Computed values

When monoclinic CdSbO₂F [P2₁/m] ((100) plane strained biaxially by +1%, remaining dimensions unchanged) is calculated with r²SCAN+D3(BJ) (remark: without LO-TO splitting), the ω_max(Γ) is 668 cm⁻¹.
When triclinic ZnPbSn₂P₃Sb [P1] ((100) plane strained biaxially by +1%, remaining dimensions unchanged) is calculated with PET-OMAD-S (machine-learned potential) (remark: without LO-TO splitting), the ω_max(Γ) is 316 cm⁻¹.
We ran DFT (PBEsol) on cubic AlN [Fm3̄m] ((110) biaxial strain, ε = -3%) (remark: without LO-TO splitting) and found that its ω_max(Γ) is 590 cm⁻¹. Experimentally, AlN (F-43m) has a highest zone-centre phonon of 646 cm⁻¹ (film, infrared spectroscopic ellipsometry).
We ran SevenNet-l3i5 (machine-learned potential) on tetragonal Cu₂PS₄ [I4̄2m] (remark: without LO-TO splitting) and found that its ω_max(Γ) is 470 cm⁻¹.
We ran r2SCAN meta-GGA on monoclinic FePtNi₁₀ [C2/m] (-2.4% strain applied along the [010] axis) (remark: without LO-TO splitting) and found that its ω_max(Γ) is 294 cm⁻¹.
When hexagonal ZrNbSiC [P6₃mc] is calculated with HSE06 hybrid DFT (remark: without LO-TO splitting), the ω_max(Γ) is 619 cm⁻¹.
We ran PET-OMat-S (machine-learned potential) on tetragonal TiAu₂Cu [P4/mmm] (remark: without LO-TO splitting) and found that its ω_max(Γ) is 201 cm⁻¹.
When rhombohedral Ta₂V₃Ge [R3̄m] is calculated with DFT (PBEsol) (remark: without LO-TO splitting), the ω_max(Γ) is 387 cm⁻¹.
When hexagonal ordered Si₀.₅Ge₀.₅ [P6̄m2] is calculated with r2SCAN meta-GGA (remark: without LO-TO splitting), the ω_max(Γ) is 471 cm⁻¹. In the lab, Si0.5Ge0.5 (diamond-type random alloy, Fd-3m) shows a highest zone-centre phonon of 490 cm⁻¹ (film, 300 K, Raman scattering).
When trigonal ordered Sn₀.₅Ge₀.₅ [P3̄m1] (P = 2 GPa) is calculated with optB88-vdW (remark: without LO-TO splitting), the ω_max(Γ) is 225 cm⁻¹.
We ran DFT (PBEsol) on MnP-type PdSi ((100) biaxial strain, ε = -3.6%) (remark: without LO-TO splitting) and found that its ω_max(Γ) is 397 cm⁻¹.
When hexagonal ordered Cd₀.₅Zn₀.₅Se [P6₃mc] is calculated with r2SCAN meta-GGA (remark: without LO-TO splitting), the ω_max(Γ) is 233 cm⁻¹.
When monoclinic YClBr₂ [C2/m] ((001) plane strained biaxially by +2.25%, remaining dimensions unchanged) is calculated with rVV10 (remark: without LO-TO splitting), the ω_max(Γ) is 250 cm⁻¹.
When orthorhombic SrCu₂O₃ [Cmmm] is calculated with BLYP (remark: without LO-TO splitting), the ω_max(Γ) is 557 cm⁻¹.
When tetragonal Ag₂AuTlTiSe₄ [P4̄2m] (in the unit cell of Ag₂AuTlTiS₄) is calculated with r2SCAN meta-GGA (remark: without LO-TO splitting), the ω_max(Γ) is 328 cm⁻¹.
We ran DFT-LDA on orthorhombic S [Cmme] (remark: doubtful: it relaxed to a cell whose proportions differ from the given one's by over 8%; without LO-TO splitting) and found that its ω_max(Γ) is 726 cm⁻¹. As measured, S (orthorhombic S8, Fddd) has a highest zone-centre phonon of 470 cm⁻¹ (powder, Raman).